First-principles data

According to PET-OMat-S (machine-learned potential), the (11-20) surface of Ru2CoCu [P-6m2] (7.8 Å film) has a surface energy of 2.42 J/m².

At the DFT-r2SCAN level, La5Co2Sn [Fmmm, No. 69] shows a density of states within about 0.4 eV of the Fermi level of 0.915 states/eV per atom.

At the WC level, Na substituting for Ca (site 3 of 3) in Ca5ZnO6 [C2/m] (1 in 20) (remark: doubtful: the moment doesn't fit the electron count, so bands are partly filled on this k-mesh) shows a net spin moment of the cell of 0.726 μB and a largest spin moment on one atom of 0.046 μB.

At the DFT-HSE06 level, Mn2Pt6Ni [Fmmm, No. 69] (remark: not the ground state) shows a net moment of 1.20 μB per atom.

According to DFT-HSE06, Sc4Pd2NiZn (11-20) [R-3m, No. 166] (film 4.6 angstroms in thickness) has a density of states within about 0.2 eV of the Fermi level of 0.754 states/eV per atom.

According to HSEsol+SOC, a sheet of Sr2TeBr2 [R-3m] (1 layer) has a calculated band gap of 3.42 eV.

At the DFT-PBEsol level, Sr4Zn2N2AsP [Pm, No. 6] shows a density of 4.717 g/cm³, a mean distance to the nearest neighbour of 2.262 Å, a lattice constant a of 6.796 Å, a lattice constant b of 3.959 Å, a lattice constant c of 8.458 Å and a β of the conventional cell of 107.9 °.

According to MS1, Hf3ZrTi2Ni2 [I4mm, No. 107] has a density of states within about 0.4 eV of the Fermi level of 1.055 states/eV per atom.

According to DFT-PBEsol, a neutral vacancy on the Au sublattice (site 2 of 2) in Sr2Au3Bi [Fmmm, No. 69] (pure-element reservoirs, 36-atom supercell) has a defect formation energy of 1.00 eV.

According to rev-vdW-DF2, Ti replacing Zr in CdI2-type zirconium ditelluride (11.1% Ti substitution) has a density of states within about 0.4 eV of the Fermi level of 0.370 states/eV per atom.

According to DFT-r2SCAN, neutral Ar in an interstitial position in YRhAu2 [P4/mmm, No. 123] (pure-element reservoirs, 32-atom supercell) has a defect formation energy of 6.54 eV.

At the DFT-r2SCAN level, a neutral O interstitial in Zr4O [R-3] (30-atom cell) shows a largest shift of a host atom of 0.045 Å.

At the r²SCAN+SOC level, Pb replacing Au in Ca2AuAg [Fm-3m, No. 225] (substituted fraction x = 1/8) shows a density of states within about 0.4 eV of the Fermi level of 0.533 states/eV per atom.

According to rMS-RPBEl, Ru substituting for Bi in SrBi2O6 [P-31m] (12.5% Ru) has a calculated widest gap near the Fermi level of 0.859 eV and a calculated gap between filled and empty levels of 0.859 eV. As measured, undoped SrBi2O6 (P-31m) has an optical gap of 1.93 eV (diffuse reflectance).

According to SOGGA, Y replacing Ba (site 1 of 2) in barium titanate [C2221, No. 20] (substituted fraction x = 1/6) (remark: doubtful: the moment doesn't fit the electron count, so bands are partly filled on this k-mesh) has a net spin moment of the cell of 0.827 μB and a largest spin moment on one atom of 0.307 μB.

At the DFT-r2SCAN level, TaNiSi (10-10) [P-62m, No. 189] (film 21.2 angstroms in thickness) shows a surface energy of 2.89 J/m².

According to MACE-MPA-0 (machine-learned potential), Ba4SbTe2Br (1 0 0) [I4/mmm, No. 139] (film 3.4 angstroms in thickness) has a surface energy of 0.31 J/m².

At the HSE03 level, WCrO4 [Cmmm] (remark: not the ground state) shows a calculated band gap of 0.00 eV.

At the HSEsol level, Fe substituting for Al in Zr2InAl [I4/mmm] (1 in 8) (remark: doubtful) shows a net spin moment of the cell of 3.152 μB.

At the r²SCAN+D3(BJ) level, a neutral vacancy on the Se sublattice (site 1 of 4) in TiMo3S4Se4 [P3m1, No. 156] (calculated in a cell of 36 atoms) shows a mean outward shift of the defect site's first shell of neighbours of -0.012 Å and a largest shift of a host atom of 0.068 Å.

According to r²SCAN+SOC, Nb3Rh (1 1 0) [Fm-3m, No. 225] (film 4.5 angstroms in thickness) has a calculated band gap of 0.00 eV. When bulk Nb3Rh (A15, Pm-3n) is measured, the band gap is 0 eV (a metal, no gap).

According to DFT-r2SCAN, S replacing Sb (site 6 of 8) in In3GaSb4 [Cm, No. 8] (substituted fraction x = 1/24) has a lattice constant a of 7.898 Å, a lattice constant b of 4.557 Å, a lattice constant c of 29.82 Å, a mean distance from the doped site to its 4 nearest neighbours of 2.649 Å and a change in volume per atom of -0.774 %.

At the DFT-HSE06 level, Ga2Ge2O7 (0 1 0) [P21/c, No. 14] (film 14.6 angstroms in thickness) shows an electron affinity of 5.04 eV.

At the PBE0-1/3 level, Eu replacing La in monoclinic lanthanum tantalate (substituted fraction x = 1/4) (remark: doubtful) shows a calculated widest gap near the Fermi level of 5.805 eV.

At the DFT-HSE06 level, a neutral vacancy on the Ru sublattice in LaYRu4 [F-43m, No. 216] (pure-element reservoirs, 24-atom supercell) (remark: doubtful: it includes the strain energy of another functional's geometry) shows a defect formation energy of 1.30 eV.

According to DFT-HSE06, ZnAlSbTe [R3m, No. 160] has a lattice constant a of 4.353 Å, a lattice constant c of 21.33 Å, a density of 4.864 g/cm³, a mean distance to the nearest neighbour of 2.645 Å and a shortest distance between two atoms of 2.630 Å.

According to sX-LDA, KGeVCl6 [P312, No. 149] has a largest spin moment on one atom of 2.001 μB.

At the DFT-r2SCAN level, NbFeGe (0 0 1) [Pnma, No. 62] (film 10.5 angstroms in thickness) shows a mean distance to the nearest neighbour of 2.538 Å, a distance between the film's outermost nuclei of 10.05 Å and a shortest distance between two atoms of 2.461 Å.

At the DFT-PBEsol level, Mn2Fe5Co [P-6m2] shows a volume of 9.9 Å³ per atom.

According to DFT-r2SCAN, ruthenium monoboride [P-6m2, No. 187] has a lattice constant a of 2.857 Å, a lattice constant c of 2.844 Å, a density of 9.239 g/cm³, a mean distance to the nearest neighbour of 2.178 Å and a mean distance from Ru to its 6 nearest neighbours of 2.178 Å. In experiments on RuB (P-6m2), a = 2.851, c = 2.855 Å (experimental value quoted from the source's ref. 10).

According to PET-OMat-S (machine-learned potential), Pd replacing Mg in magnesium tetraboride [Pnma, No. 62] (substituted fraction x = 1/8) has a substitution energy of 1.20 eV.

At the DFT-PBEsol level, a neutral O vacancy (3-fold site) in NiBi2PtO6 [R3] (30-atom cell, from the pure elements) shows a defect formation energy of 2.49 eV.